Calculated properties

Crystal & Space group & System & measured & Functional & Remark & Result \\
\hline
Fe$_3$CuPtNi$_7$ & Pmmm & - & - & GGA-PBEsol & - & magnetic moment per atom 1.12 μB per atom \\
Pd$_3$Co$_2$In$_2$ & C2/m & -1.5% biaxial strain in the (100) plane & - & GGA-PBEsol & - & a-axis length 8.631 Å; length of lattice vector b 4.015 Å; cell parameter along the c axis 6.018 Å; mass density 10.73 g/cc; average nearest-neighbor distance ⟨d$_{NN}$⟩ 2.528 Å; minimum distance from Pd to its nearest neighbors 2.607 Å \\
Mn$_5$Zn & Cmmm & - & - & PET-OMat-S (machine-learned potential) & - & lowest optical-branch frequency at the BZ center (negative for an imaginary mode) 147.3 1/cm \\
Hf$_3$S & P6$_3$22 & - & - & GGA-PBEsol & - & heat of formation -0.70 eV/atom \\
TiNiPb & F$\bar{4}$3m & on the lattice of TiPtPb & - & GGA-PBEsol & - & magnetic moment per atom 0.00 μB per atom \\
SrPd$_2$AsP$_3$ & Imm2 & +0.8% biaxial strain in the (010) plane & - & r2SCAN meta-GGA & - & mean density of states in a window of roughly ±0.2 eV centred on E$_F$ 0.184 states/eV per atom; energy relative to the unstrained structure 1.474 meV per atom; average of the two in-plane principal stresses (tension taken as positive) 1.361 GPa \\
antiperovskite Co$_4$N & - & at 12 GPa & Co4N (Pm-3m): ordered moment = 1.75 μB (film, for Co, 17 K, polarised neutron reflectivity at 0.5 T) & r2SCAN meta-GGA & - & mean density of states in a window of roughly ±0.2 eV centred on E$_F$ 0.988 states/eV per atom; spin polarization ratio near the Fermi energy -79.69 %; largest local magnetic moment (spin contribution) 2.068 μ_B \\
In$_5$AlAs$_2$P$_4$ & P1 & -0.5% biaxial strain in the (010) plane & - & HSE06 hybrid DFT & - & a-axis length 7.159 Å; length of lattice vector b 7.194 Å; cell parameter along the c axis 7.954 Å; mass density 4.764 g/cc; average nearest-neighbor distance ⟨d$_{NN}$⟩ 2.484 Å; minimum distance from As to its nearest neighbors 2.469 Å \\
calcite-type FeBO$_3$ & - & -1% uniaxial strain along [0001] & unstrained FeBO3 (R-3c): volume = 8.95 Å³/atom (diffraction) & SevenNet-0 (machine-learned potential) & - & cell volume per atom 9.3 Å³ per atom \\
Sn$_3$S$_4$SeTe & P3m1 & - & - & r²SCAN-L & doubtful: it includes the strain energy of another functional's geometry & heat of formation -0.39 eV/atom \\
Ag$_2$GeS$_3$ & Cc & - & Ag2GeS3 (Cmc21): band gap = 1.98 eV (optical absorption edge) & HSE06 hybrid DFT & - & calculated band gap 1.36 eV \\
FeCo$_3$Pd & P1 & Cm order & - & MACE-MPA-0 (machine-learned potential) & - & cell volume per atom 12.2 Å³ per atom \\
BaLaPSe & R3m & on the lattice of SrLaPSe & - & mTASK & - & hole effective mass m$_h$* harmonically averaged over directions 0.720 m0 \\
PbZn5S5Se & P3m1 & - & - & HSE06 hybrid DFT & - & CBM effective mass 1.01 m0 \\
BiTe & P6$_3$/mmc & - & - & RPA@r²SCAN & - & energy relative to the rock-salt phase 263.1 meV per atom \\
SnS & P4/nmm & started as Cmce & SnS (Pnma): band gap = 1.08 eV (300 K, optical absorption) & rev-vdW-DF2 & doubtful: differences from other cells or methods may come from unequal k-meshes, smearings or other settings & calculated band gap 0.29 eV \\